Calculated properties

Task: estimate the PBE+U result for wulfenite (lead(II) molybdate).
Answer: formation energy per atom -1.9 eV atom⁻¹
Experiment gives PbMoO4 (I41/a) a formation enthalpy of -1051.9 kJ/mol, or -1.817 eV/atom (wulfenite, 298.15 K).

Q: What does BLYP give for Na2Mg(CO3)2 [R-3, No. 148]?
A: The elastic tensor component C33 is 84.8 GPa, the elastic tensor component C44 is 16.1 GPa and the elastic tensor component C66 is 57.6 GPa.

Task: estimate the B3LYP result for Ag6Mo10O33 [P-1] (remark: it relaxed far from the starting structure).
Answer: clamped-ion dielectric permittivity ε(∞) 3.80

Task: estimate the r²SCAN+U+rVV10 result for MoBr3 (molybdenum tribromide) [Pmmn, No. 59].
Answer: formation energy per atom -0.9 eV atom⁻¹
Experimentally, MoBr3 (phase not stated) has a formation enthalpy of -284 kJ/mol (298 K).

Q: What does SCAN give for galena (lead(II) sulfide)?
A: The bulk elastic modulus is 56 GPa.
In experiments on it, the bulk modulus is 51 GPa (alpha, rock salt (B1), angle-dispersive powder XRD in DAC).

Task: estimate the r²SCAN-L result for RhSi (rhodium silicide) [P21/c, No. 14].
Answer: length of lattice vector a 4.579 Å, b-axis lattice constant 4.573 Å, unit-cell edge length c 5.650 Å and angle between the a and c axes 114.00 °
Experimentally, it has a = 4.588, b = 4.568, c = 5.535 Å (on the paper's own axes).

Task: estimate the rev-vdW-DF2 result for cubic scandium mononitride.
Answer: length of lattice vector a 4.488 Å
In the lab, it shows a = 4.44 Å (diffraction).

Task: estimate the LAK result for skutterudite iridium triantimonide.
Answer: length of lattice vector a 9.475 Å
Experimentally, it has a = 9.253 Å (skutterudite, 298 K).